Task: estimate the WC result for trigonal ordered LuIn<sub>0.5</sub>Ga<sub>0.5</sub>O<sub>3</sub> (#164).
Answer: m<sub>e</sub>* 0.22 m_0

Q: What does SevenNet-l3i5 (machine-learned potential) give for rhombohedral LiNbCl<sub>6</sub> (#148)?
A: The average volume per atom is 26.0 Å³/atom.

Task: estimate the DFT-LDA result for trigonal Li<sub>2</sub>CuClBr<sub>2</sub> (#156) (remark: doubtful: it includes the strain energy of another functional's geometry).
Answer: formation energy -1.34 eV/atom

Task: estimate the r2SCAN meta-GGA result for hexagonal YAlN<sub>2</sub> (#187).
Answer: hole effective mass m<sub>h</sub>* harmonically averaged over directions 0.291 m_0, VRH shear modulus G 51.86 GPa, Hill-averaged Young's modulus 140.0 GPa, elastic stiffness constant C<sub>11</sub> 200.7 GPa and elastic stiffness constant C<sub>12</sub> 174.6 GPa

Task: estimate the PBE+D3(BJ) result for rhombohedral PtTe (#166) (-2% biaxial strain in the (0001) plane).
Answer: electronic DOS in a window of about ±0.2 eV centered on the Fermi energy 0.481 states/eV per atom, average electron speed at the Fermi level 8.135 10⁵ m/s, strain energy 8.346 meV atom⁻¹ and half-trace of the in-plane stress tensor (compression negative) -2.919 GPa

Q: What does DFT (PBE) give for cubic LiIrAl<sub>2</sub> (#225)?
A: The formation energy is -0.71 eV/atom.

Q: What does revTPSS give for tetragonal LaCo<sub>2</sub>B<sub>2</sub> (#139)?
A: The electronic DOS in a window of about ±0.2 eV centered on the Fermi energy is 0.444 states/eV per atom.

Q: What does DFT (PBEsol) give for trigonal ordered Ge<sub>0.25</sub>Si<sub>0.75</sub> (#156)?
A: The VRH shear modulus G is 58.78 GPa, the Hill-averaged Young's modulus is 144.1 GPa, the elastic stiffness constant C<sub>11</sub> is 176.4 GPa, the elastic stiffness constant C<sub>12</sub> is 50.15 GPa and the elastic stiffness constant C<sub>13</sub> is 33.49 GPa.

Q: What does MACE-MPA-0 (machine-learned potential) give for rhombohedral HfTaCN (#160)?
A: The average volume per atom is 11.4 Å³/atom.

Q: What does rev-vdW-DF2 give for hexagonal ordered W<sub>0.5</sub>Mo<sub>0.5</sub>SSe (#187) (+2.4% biaxial strain in the (0001) plane) (remark: doubtful: the gap is so narrow that the bands may be crossed or inverted)?
A: The computed band gap E<sub>g</sub> is 0.09 eV.
In experiments on W0.5Mo0.5SSe (alloy, P63/mmc), the optical gap is 1.74 eV (nanostructure, UV-Vis absorbance).

Task: estimate the DFT (PBE) result for nantokite (CuCl).
Answer: bulk modulus B<sub>0</sub> 49 GPa
Measurements on it find a bulk modulus of 40 GPa (zincblende).

Task: estimate the DFT (PBE) result for brookite TiO<sub>2</sub> (#61) (+3% uniaxial strain along [010], other dimensions held).
Answer: hole effective mass m<sub>h</sub>* harmonically averaged over directions 1.504 m_0, strain energy 8.094 meV atom⁻¹ and axial stress under uniaxial loading (tensile positive) 8.214 GPa
In experiments on unstrained TiO2 (anatase, I41/amd), the hole mass is 0.8 m_e (298 K).

Q: What does HSE06 hybrid DFT give for monoclinic BiSbSe<sub>3</sub> (#8) (remark: doubtful: the step to a band edge, which was taken from another method's bands, may not hold here)?
A: The computed band gap E<sub>g</sub> is 0.53 eV.

Task: estimate the DFT-LDA result for delafossite CuAlO2 (R-3m) (+1.2% biaxial strain in the (0001) plane).
Answer: strain energy 3.067 meV atom⁻¹ and half-trace of the in-plane stress tensor (compression negative) 4.159 GPa

Task: estimate the PBE+rVV10L result for orthorhombic Pb<sub>3</sub>ZrTi<sub>2</sub>O<sub>9</sub> (#35).
Answer: hole effective mass m<sub>h</sub>* harmonically averaged over directions 0.579 m_0

Task: estimate the DFT (PBE) result for tetragonal Cd<sub>2</sub>MgTe<sub>3</sub> (#119).
Answer: computed E<sub>g</sub> (direct) 1.128 eV